{"formula": "AlZn2Cu", "sg": "Pmmn, No. 59", "xc": "r²SCAN+rVV10", "remark": "doubtful: it relaxed to a cell whose proportions differ from the given one's by over 8%", "calculated E_gap [eV]": 0.00}
{"formula": "In2S2Se", "sg": "R-3m, No. 166", "case": "2D form, 1 ML", "xc": "HSE06+D3", "cleavage energy [J/m²]": 0.23}
{"formula": "BaWO4 (barium tungstate)", "sg": "C2/c, No. 15", "case": "Ir-on-W substitution (IrW), 1-in-4 replacement", "xc": "PBEsol", "ΔE_sub [eV]": 8.24}
{"formula": "Mg3ZnGa4", "sg": "P-1", "case": "neutral Ga-on-Mg antisite (12-fold site), 32-atom cell", "xc": "vdW-DF2", "average DOS within approximately ±0.4 eV of the Fermi level [states/eV per atom]": 0.356}
{"formula": "thortveitite (scandium disilicate)", "case": "Nb-on-Sc substitution (NbSc), 1-in-6 replacement", "xc": "RS-DDH", "calculated largest spacing between adjacent energy levels near the Fermi level [eV]": 3.598, "calculated highest occupied to lowest unoccupied eigenvalue gap [eV]": 3.248, "net spin magnetisation per cell [μ_B]": 2, "maximum site-projected spin moment [μ_B]": 1.219}
{"formula": "NiYSiN", "sg": "P4/nmm, No. 129", "case": "(100) facet, 3.6 Å thick film", "xc": "mBEEF", "average DOS within approximately ±0.2 eV of the Fermi level [states/eV per atom]": 0.260}
{"formula": "Ag2CdGeTe4", "sg": "I-42m", "case": "Ga substituting for Ge, 1 in 4", "xc": "PBEsol", "calculated highest occupied to lowest unoccupied eigenvalue gap [eV]": 0.000}
{"formula": "ZnCu2I4", "sg": "P-42m, No. 111", "case": "neutral missing Zn atom (VZn), 28 atoms/cell", "xc": "HSE06", "calculated largest spacing between adjacent energy levels near the Fermi level [eV]": 2.802, "calculated highest occupied to lowest unoccupied eigenvalue gap [eV]": 0.000, "measured": "ZnCu2I4 (I-42m): band gap 3.1 eV (film, optical absorption)"}
{"formula": "Ga3CuP2Se2", "sg": "P-4m2, No. 115", "xc": "HSE06", "remark": "doubtful: it includes the strain energy of another functional's geometry", "enthalpy of formation [eV per atom]": -0.57}
{"formula": "MgHgZn2Se2S2", "sg": "Cm", "xc": "r²SCANh+SOC", "calculated E_gap [eV]": 1.95}
{"formula": "FeMnBaAs2", "sg": "I-4m2, No. 119", "case": "(100) facet, 3.9 Å thick film", "xc": "HSE06", "calculated E_gap [eV]": 0.00}
{"formula": "Ga6NiCa", "sg": "P4/mmm, No. 123", "case": "Cd-on-Ga substitution (CdGa) (5-fold site), 1-in-24 replacement", "xc": "HLE17", "remark": "doubtful: the average over energy may be far from the value at the Fermi level itself, and can even change the other way", "average DOS within approximately ±0.4 eV of the Fermi level [states/eV per atom]": 0.287}
{"formula": "YO (yttrium monoxide)", "sg": "R-3m, No. 166", "case": "(11-20) facet, 10.7 Å thick film", "xc": "HSE06", "calculated E_gap [eV]": 0.00}
{"formula": "Mg6LaCu2", "sg": "P4/mmm", "case": "Ca substituting for Mg (site 2 of 3), 1 in 24", "xc": "BLYP", "average DOS within approximately ±0.4 eV of the Fermi level [states/eV per atom]": 0.569}
{"formula": "PtTiO4", "sg": "I4_1md, No. 109", "case": "(110) facet, 13.8 Å thick film", "xc": "BEEF-vdW", "E_vac − E_CBM [eV]": 6.79}
{"formula": "Fe3Mn", "sg": "I4/mmm, No. 139", "case": "(100) facet, 5.1 Å thick film", "xc": "r2SCAN", "remark": "doubtful", "WF [eV]": 4.67}
{"formula": "PbScIO6", "sg": "P312, No. 149", "case": "(11-20) facet, 5.4 Å thick film", "xc": "HSEsol", "valence band maximum below the vacuum level [eV]": 7.82}
{"formula": "BeBaAsH", "sg": "P3m1, No. 156", "xc": "HSE06", "volume [Å³ per atom]": 18.3}
{"formula": "BaCuSF (barium copper sulfur fluoride)", "case": "(100)-oriented slab, thickness of about 8 Å, with substitution of the outermost F by Cl", "xc": "HSE06", "calculated E_gap [eV]": 2.75}
{"formula": "MoWS2Te2", "sg": "R3m, No. 160", "xc": "HSE06", "calculated largest spacing between adjacent energy levels near the Fermi level [eV]": 0.613, "calculated highest occupied to lowest unoccupied eigenvalue gap [eV]": 0.613}
{"formula": "CsSnGaF6", "sg": "P1", "case": "neutral F interstitial, 27-atom cell", "xc": "r2SCAN", "net spin magnetisation per cell [μ_B]": 1}
{"formula": "WMoSeTe3", "sg": "Pmn21", "xc": "MVS", "harmonic mean of the directional hole effective masses [mₑ]": 1.239}
{"formula": "WTa2Ge6", "sg": "C222, No. 21", "case": "(001) facet, 20.1 Å thick film", "xc": "r2SCAN", "WF [eV]": 4.31}
{"formula": "FeMn3S6", "sg": "R-3, No. 148", "case": "Ti-on-Mn substitution (TiMn) (site 1 of 2), 1-in-9 replacement", "xc": "PBEsol+DMFT", "maximum PM-phase persistent d-shell moment [μ_B]": 3.783, "instantaneous d-shell moment (maximum over sites) [μ_B]": 3.932}
{"formula": "Ga3In", "sg": "I4/mmm, No. 139", "xc": "HSE06", "calculated E_gap [eV]": 0.00}
{"formula": "BiPtSe", "sg": "P2_13, No. 198", "case": "Sb-on-Bi substitution (SbBi), 1-in-8 replacement", "xc": "r2SCAN", "ΔE_sub [eV]": -0.24}
{"formula": "CdS (cadmium sulfide)", "sg": "P4_2/mnm, No. 136", "xc": "HSE06", "calculated direct gap Eg,dir [eV]": 2.322, "measured": "CdS (wurtzite, P63mc): band gap 2.42 eV (at Γ)"}
{"formula": "NiCo3Mn4", "sg": "I4/mmm, No. 139", "case": "(100) facet, 4.0 Å thick film", "xc": "r2SCAN", "WF [eV]": 4.40}
{"formula": "Zn3Hg2SeS2Te2", "sg": "Cm, No. 8", "xc": "Stillinger-Weber (force field)", "polycrystalline transverse sound velocity [km s⁻¹]": 2.031, "Debye temperature from elastic wave velocities [K]": 229.6}
{"formula": "SnTl2MgTe4", "sg": "I-42m, No. 121", "case": "neutral Sn self-interstitial (Sn_{i}), vs. pure elements, 32 atoms/cell", "xc": "r2SCAN", "remark": "doubtful", "formation enthalpy [eV]": 2.12}
{"formula": "MgCu2SiS4", "sg": "Pmn21", "case": "W substituting for Cu, 1 in 8", "xc": "r2SCAN", "net spin magnetisation per cell [μ_B]": 1, "maximum site-projected spin moment [μ_B]": 0.496}
{"formula": "Cu4Ru2La3", "sg": "C2/m, No. 12", "case": "(010) facet, 8.4 Å thick film", "xc": "PBEsol", "surface energy σ [J/m²]": 1.10}